compound & symmetry & system & expt. & functional & result \\
\hline
PbZnSSe & P6$_{3}$mc & under 3 GPa pressure & - & DFT-LDA & softest optical mode frequency at q = 0 (negative if unstable) 21.01 cm^-1 \\
PbSiC & P$\bar{3}$m1 & - & - & HSE12s & softest optical mode frequency at q = 0 (negative if unstable) -27.70 cm^-1 \\
AgZn$_{2}$I$_{5}$ & P1 & under 1.5 GPa pressure & - & DFT (r2SCAN) & softest optical mode frequency at q = 0 (negative if unstable) 20.44 cm^-1; average ε$_{∞}$ 4.763; directionally averaged long-wavelength refractive index 2.182 \\
Mg4SnSe2Te3 & R3m & - & - & DFT (PBEsol) & softest optical mode frequency at q = 0 (negative if unstable) 46.83 cm^-1 \\
K$_{2}$PdO$_{2}$ & Immm & - & - & DFT (r2SCAN) & softest optical mode frequency at q = 0 (negative if unstable) 102.9 cm^-1 \\
wurtzite BP & - & -1.6% strain applied along the [0001] axis & unstrained BP (F-43m): thermal conductivity 490 W/(m K) (295 K, time-domain thermoreflectance), thermal conductivity 350 W/(m K) (300 K); unstrained BP (zincblende, F-43m): thermal conductivity 4.6 W/(cm K) & DFT (PBEsol) & softest optical mode frequency at q = 0 (negative if unstable) 204.0 cm^-1; mean phonon thermal conductivity κ$_{ph}$ at a temperature of 300 K 483.0 W/mK; lattice contribution to the thermal conductivity normal to the c axis at room temperature 506.8 W/mK; κ$_{L}$,c(300 K) 435.3 W/mK; κ$_{l}$,avg (300 K, no isotope scattering) 529.6 W/mK \\
NbSi2 & Cmcm & - & - & hybrid DFT (HSE06) & softest optical mode frequency at q = 0 (negative if unstable) 112.5 cm^-1 \\
CaCdH$_{2}$O$_{2}$F$_{2}$ & Pm & - & - & r2SCAN+D3(BJ)-ATM & softest optical mode frequency at q = 0 (negative if unstable) 80.60 cm^-1; average ε$_{∞}$ 2.579; directionally averaged long-wavelength refractive index 1.606 \\